Simulation summary

| Formula | Symmetry | Case | measured | Theory | Computed bandgap [eV] |
|---|---|---|---|---|---|
| pyrochlore lanthanum stannate | - | - | optical gap = 3.93 eV (cubic, hydrothermal powder, 13 nm crystallites, from absorption edge, UV-vis diffuse reflectance) | PBE0@PBE | 5.14 |
| orthorhombic Ti2BiKO6 | Pmm2 | P = 7.5 GPa | K0.5Bi0.5TiO3 (alloy, P4mm) at ambient pressure: optical gap = 3.01 eV (ceramic, direct, UV-visible) | DFT-PBEsol | 2.34 |
| cubic TiHfBa2O6 | Fm-3m | - | BaHf0.5Ti0.5O3 (alloy, amorphous): optical gap = 4.6 eV (film, direct allowed transition fit, spectroscopic ellipsometry) | DFT-HSE06 | 3.89 |
| tetragonal zirconium titanate (ZrTiO4) | I-4m2 | ε_[110] = +1.2%, uniaxial | unstrained ZrTiO4 (alloy, Pbcn): band gap = 3.65 eV (diffuse reflectance at room temperature) | DFT-PBEsol | 2.25 |
| cubic titanium dioxide (TiO2) | Fd-3m | ε_[001] = -1.6%, uniaxial | unstrained TiO2 (phase not stated): band gap = 3.2 eV (bulk) | DFT-HSE06 | 4.74 |
| monoclinic ZrGe3Si2N8 | Pm | - | - | DFT (LDA) | 2.31 |
| trigonal HfTi2CN2 | P3m1 | - | - | DFT-HSE06 | 0.00 |
| MnBr2 | C2/m | +1.6% biaxial strain in the (001) plane | MnBr2 (P-3m1): band gap = 4.4 eV (film, 1 layer, 1.7 K, scanning tunnelling spectroscopy) | HSEsol | 4.36 |
| monoclinic palladium(II) bromide (PdBr2) | C2/c | - | - | PBE0@PBE | 2.45 |
| tetragonal aluminum phosphate (AlPO4) | I-4 | -2.25% isotropic strain within the (001) plane | unstrained AlPO4 (phase not stated): optical gap = 8.1 eV | GW (G₀W₀@PBE) | 9.07 |
| trigonal PbCdSe2 | P3m1 | - | - | WC | 0.84 |
| rhombohedral Nb2LiKO6 | R32 | - | - | AM05 | 1.94 |
| chromium(III) oxychloride (CrOCl) | - | free-standing 2D crystal | - | DFT-PBE | 0.78 |
| Be4Se3S | P-43m | -1% biaxial strain in the (111) plane | - | GW (G₀W₀@PBE) | 3.61 |
| hexagonal PtMnGe | P6_3/mmc | without spin polarization | - | DFT-PBE | 0.00 |
| monoclinic AlInPAs | Pm | - | - | HSE06@PBE | 1.69 |
| hexagonal WSi2 | P6222 | - | WSi2 (hexagonal, P6222): band gap = 0.4 eV (film, from temperature dependence of resistivity, resistivity versus temperature) | DFT-HSE06 | 0.46 |
| B1 lead sulfide | - | - | band gap = 0.42 eV (NaCl type) | GW (G₀W₀@PBE) | 0.76 |
| ScGaO3 | Cm | -2.4% biaxial strain in the (010) plane | - | DFT-r2SCAN | 3.63 |
| KCuO | P63/mmc | - | - | DFT-PBEsol | 0.00 |
| cubic Ti4FeMnO8 | F-43m | (001) biaxial strain, ε∥ = +2%, ε⊥ = 0 | - | DFT-PBEsol | 0.00 |
| Ga4SeS3 | - | sheet | - | HSE06@PBE | 3.12 |
| rhombohedral Zr2Hf2C3N | R-3m | - | - | DFT-PBE | 0.00 |
| tetragonal MgSn5O6 | P4mm | - | - | r2SCAN+D3(BJ) | 0.56 |